## InTe [R3m], sheet, 3 layers
DFT (LDA) results
computed lowest direct band-gap energy E_dir: 0.705 eV
observed: InTe (P63/mmc): band gap 2.1 eV (film, 1 layer, scanning tunnelling spectroscopy)

## orthorhombic tridymite (silicon(IV) oxide) [C222₁, #20], (110) slab, 13.1 Å thick film
HSE06@PBE results
computed lowest direct band-gap energy E_dir: 3.678 eV
observed: bulk SiO2 (P42/mnm): optical gap 8.75 eV (single crystal, 290 K, optical absorption threshold)

## (001)-oriented monoclinic disilver carbonate surface, 14.8 Å thick film
HSE06@PBE results
computed lowest direct band-gap energy E_dir: 2.233 eV

## ZrHfO4 [P21/m], (010) surface, 5.2 Å film
DFT-PBE results
computed lowest direct band-gap energy E_dir: 3.080 eV